First-principles data

We ran GGA-PBEsol on a neutral vacant O site (site 2 of 6) in MgZn₂O₃ [No. 156] (pure-element reservoirs, 36-atom supercell) and found that its formation energy E_f is 3.79 eV.
When a neutral native P interstitial in GaP [No. 166] (supercell size: 28 atoms) is calculated with r²SCAN, the maximum change in position of a host atom is 1.239 Å.
We ran PET-OMat-S (machine-learned potential) on Co₂NiRhAg₄Cu₈ [No. 99] and found that its mean atomic volume is 13.3 Å³ per atom.
We ran SevenNet-l3i5 (machine-learned potential) on a neutral vacant Si site (site 2 of 4) in Si₄CGe₃ [No. 160] (pure-element reservoirs, 32-atom supercell) and found that its formation energy E_f is 1.60 eV.
We ran GGA-PBEsol on MgSnN2 [P3m1] (remark: doubtful) and found that its G_VRH is 56.58 GPa, its isotropic Young's modulus in the Voigt–Reuss–Hill (VRH) scheme is 147.1 GPa, its elastic stiffness c11 is 214.7 GPa, its elastic stiffness c12 is 95.94 GPa, its elastic stiffness c13 is 71.51 GPa and its elastic stiffness c33 is 200.0 GPa.
We ran GGA-PBE on neutral C on the N site in Hf₂CN [No. 164] (pure-element reservoirs, 36-atom supercell) (remark: doubtful: it includes the strain energy of another functional's geometry) and found that its formation energy E_f is 1.96 eV.
When ordered Si₂.₅Ge₀.₅N₄ [No. 82] is calculated with GGA-PBEsol, the mean atomic volume is 9.9 Å³ per atom.
When the (11-20) surface of BeGeAs2 [P3m1] (3.8 Å film) is calculated with GGA-PBE, the VBM depth below vacuum is 5.55 eV.
We ran r²SCAN on the (110) surface of RuO2 [Pa-3] (5.1 Å film) (remark: doubtful: it includes the strain energy of another functional's geometry) and found that its surface energy per unit area is 1.97 J/m^2.
When an AlSb(100) slab [No. 119] (d_slab = 10.9 Å) is calculated with GGA-PBE, the E_vac − EF is 4.17 eV. As measured, AlSb (zincblende, F-43m) has a work function of 4.86 eV.
When ScNbO₄ [No. 88] is calculated with GGA-PBEsol, the mean atomic volume is 10.8 Å³ per atom.
We ran GGA-PBEsol on the (010) surface of GaAl3S6 [Cm] (3.6 Å film) and found that its average nearest-neighbor distance is 2.210 Å, its film thickness t from the outermost nuclear positions is 3.391 Å and its minimum atomic pair distance r_min is 2.178 Å.
We ran optB86b-vdW on a two-dimensional crystal of CaH₂O₂ [No. 164] (1-layer slab) and found that its electron affinity (EA) is 1.61 eV.
When Ni-site Ga (next to 2 Cu and 6 Sn) in Ni₂AuCuSn₄ [No. 10] (1 out of 8) is calculated with GGA-PBEsol, the cell parameter a is 5.162 Å, the length of lattice vector b is 4.121 Å, the lattice parameter c is 7.064 Å, the mean dopant–neighbour distance over the 8 closest atoms is 2.708 Å and the per-atom volume change ΔV/V0 is 2.068 %.
When ZrSeTe [P-3m1] is calculated with PBE+D2 (remark: doubtful: it includes the strain energy of another functional's geometry), the formation energy from the elements is -1.07 eV atom⁻¹.
We ran LAK on BiAsFeAlO₆ [No. 146] (remark: doubtful: it includes the strain energy of another functional's geometry) and found that its enthalpy of mixing ΔH_mix from the R3 end members Bi₂FeAlO₆ and As₂FeAlO₆ is 26.72 meV atom⁻¹.
We ran GGA-PBEsol on a (0001) film of Sb (about 15 Å thick, with Bi for the outermost Sb) and found that its average nearest-neighbor distance is 2.948 Å, its out-of-plane distance between the outermost atoms is 12.76 Å and its minimum distance d_min from a substitution site to any atom in the rest of the slab is 2.973 Å.
We ran GGA-PBEsol on a w-BN(112̄0) slab (d_slab = 5.1 Å) and found that its surface energy per unit area is 2.47 J/m^2.
We ran MACE-MPA-0 (machine-learned potential) on Pb2Cd2SeS3 [I4/mmm] and found that its formation energy from the elements is -0.48 eV atom⁻¹.
We ran r²SCAN on Sn-site Cd (site 2 of 2) in Ag₃Zn₃Sn₂ [No. 25] (1 out of 8) and found that its DOS within ~0.4 eV of EF is 0.271 states/eV per atom.
When WZ AlAs is calculated with PET-OMAD-S (machine-learned potential), the mean atomic volume is 22.9 Å³ per atom. Measurements on AlAs (F-43m) find a volume of 22.67 Å³/atom (diffraction).
When a Mg₂Ag(001) slab [No. 139] (d_slab = 5.0 Å) is calculated with WC (remark: doubtful: the k-mesh, or the interpolation on it, may be too coarse), the DOS within ~0.2 eV of EF is 0.446 states/eV per atom.
We ran GGA-PBEsol on Al-site Cd in RuCuAl₂ [No. 123] (1 out of 16) and found that its DOS within ~0.4 eV of EF is 0.389 states/eV per atom.
When TaNbCN [No. 6] is calculated with AM05, the DOS within ~0.4 eV of EF is 0.508 states/eV per atom.
We ran GGA-PBE on Zr3TiN4 [Pm-3m] and found that its DOS within ~0.4 eV of EF is 0.391 states/eV per atom.
We ran AM05 on a PdNiSi₂(010) slab [No. 31] (d_slab = 5.3 Å) (remark: doubtful) and found that its DOS within ~0.2 eV of EF is 0.690 states/eV per atom.
We ran revPBE on Al-site Si (site 1 of 2) in D022 VAl₃ (1 out of 27) and found that its DOS within ~0.4 eV of EF is 0.296 states/eV per atom.
We ran revPBE on a two-dimensional crystal of ordered Mo₀.₅W₀.₅SSe (remark: doubtful: it includes the strain energy of another functional's geometry) and found that its alloy formation energy referenced to the corresponding WSSe and MoSSe sheets is -2.171 meV atom⁻¹.
We ran GGA-PBE on Zn-site Cu in ordered Cd₀.₅Zn₀.₅S₀.₅Se₀.₅ [No. 156] (1 out of 9) (remark: doubtful) and found that its net spin magnetic moment per cell is 0.487 Bohr magnetons and its max. atomic spin moment ms is 0.112 Bohr magnetons.
When a Co₂NiSi₆(112̄0) slab [No. 164] (d_slab = 7.5 Å) is calculated with GGA-PBEsol, the average nearest-neighbor distance is 2.292 Å, the film thickness t from the outermost nuclear positions is 5.782 Å and the minimum atomic pair distance r_min is 2.258 Å.
We ran GGA-PBE on a neutral vacant Sn site (site 2 of 6) in ordered Sn₀.₆Ge₀.₄ [No. 8] (30-atom cell, Ge-rich growth conditions) (remark: doubtful: it includes the strain energy of another functional's geometry) and found that its formation energy E_f is 0.44 eV.
We ran WC on a neutral native S interstitial in CuCrS₂ [No. 160] (pure-element reservoirs, 28-atom supercell) (remark: doubtful: it includes the strain energy of another functional's geometry) and found that its formation energy E_f is 1.18 eV.